With PET-OMat-S (machine-learned potential), we obtain for SnGeO4 in F222 a volume of 13 Å³ per atom.
With DFT-PBEsol, we obtain for GaAs (gallium arsenide) a volume of 23 Å³ per atom. Experimentally, it has a volume of 22.59 Å³/atom (diffraction).
With GFN1-xTB (tight binding), we obtain for AlGaIn2N4 in Pm a volume of 15 Å³ per atom.
Calculations on TaN (tantalum nitride) in P-62m with DFT-PBEsol yield a volume of 11 Å³ per atom. As measured, it has a volume of 11.34 Å³/atom (diffraction).
Calculations on tetragonal SrTiO3 in I4/mcm with DFT-PBE yield a volume of 12 Å³ per atom. Experiment gives SrTiO3 (I4/mcm) a volume of 11.84 Å³/atom (diffraction).
Calculations on Ag2CoCu4Ni in Pm with PET-OMat-S (machine-learned potential) yield a volume of 13 Å³ per atom.
With EAM (force field), we obtain for AuPt4 in C2/m a volume of 16 Å³ per atom.
With PET-OMat-S (machine-learned potential), we obtain for CoCuSn2 in P-3m1 a volume of 18 Å³ per atom.